First-principles data

* ZrS5 (space group Cmcm, #63): r²SCAN+D4 formation enthalpy -0.78 eV per atom
* Ag2CuPS4 (space group I-4, #82), Li in an interstitial position: the study of a defect (r²SCAN, against HSE06's band edges) mid-gap defect formation energy in the most favourable chemical-potential limit 1.37 eV, ΔEf of the interstitial (EF at mid-gap, μ of the pure element) -0.88 eV
* Th2Cu (space group I4/mcm, #140): r²SCAN+rVV10 volume 25.0 Å³ per atom; vs experiment: volume = 26.00 Å³/atom (diffraction)
* ZrVSn (space group I4/mmm, #139): r²SCAN magnetic moment 0.00 μ_B/atom
* wurtzite-derived Mg2SbN3 (space group Cmc21, #36): r²SCAN+rVV10 magnetic moment 0.00 μ_B/atom
* Sc3MnC3 (space group Cmcm, #63): r²SCAN max. atomic moment 1.10 Bohr magnetons, volume magnetization μ0M 0.00 T, abs(P(EF)) 0.00 %, energy of the lowest non-ferromagnetic order relative to the ferromagnetic state -42 meV per magnetic atom
* Cu2HgO4 (space group P-1, #2): r²SCAN+rVV10 calculated energy gap 0.23 eV
* Rh6CuIn5 (space group Cmmm), (132) surface: r²SCAN vacuum work function 4.59 eV
* stannite-type Cu2MgSnSe4: r²SCAN volume 24.0 Å³ per atom
* Nd3SbO7 (space group Cmcm, #63): r²SCAN crystallographic density Dx 7.00 g/cc, formation energy ΔEcp relative to the most competing phases -65 meV per atom
* LaBiO3 (space group R3c, #161): HSE06 magnetic moment 0.00 μ_B/atom
* Sn16Sb(BF4)7F28 (space group Cm, #8): HSE06 calculated energy gap 4.65 eV